Calculated properties

| Crystal | Symmetry | System | Functional | Remark | Formation energy per atom [eV atom⁻¹] | measured |
|---|---|---|---|---|---|---|
| tetragonal TiAlC₂ | P4/mmm, No. 123 | - | PBE | - | -0.1 | - |
| tetragonal Ca₂ZrTiO₆ | I4/m, No. 87 | - | MACE-MPA-0 (machine-learned potential) | - | -3.3 | - |
| orthorhombic Al₄PAs₂Sb | Amm2, No. 38 | - | PBEsol | - | -0.3 | - |
| tetragonal Cd₄SSe₃ | P4/mmm, No. 123 | - | SevenNet-l3i5 (machine-learned potential) | - | -0.5 | - |
| monoclinic HfVO₄ | P2₁/c, No. 14 | - | PBEsol | - | -3.0 | - |
| PbAl2HfO6 | R32 | - | PBEsol | doubtful: it includes the strain energy of another functional's geometry | -2.7 | - |
| Ge₂Se₃S | - | two-dimensional structure | PBE | - | -0.1 | - |
| orthorhombic SrAl₂HfO₆ | Imm2, No. 44 | - | LDA | - | -3.7 | - |
| hexagonal CeYCo₆B₄ | P6/mmm, No. 191 | - | MACE-MPA-0 (machine-learned potential) | - | -0.5 | - |
| PtCu3 | Pm-3m | - | PBE | - | -0.1 | formation enthalpy = -0.1119 eV/atom (powder, direct synthesis calorimetry) |
| tetragonal CoNiIn₂ | P4/mmm, No. 123 | - | PBEsol | - | 0.0 | - |
| tetragonal Si₂TiO₆ | I4/mmm, No. 139 | - | r2SCAN | doubtful: it includes the strain energy of another functional's geometry | -2.1 | - |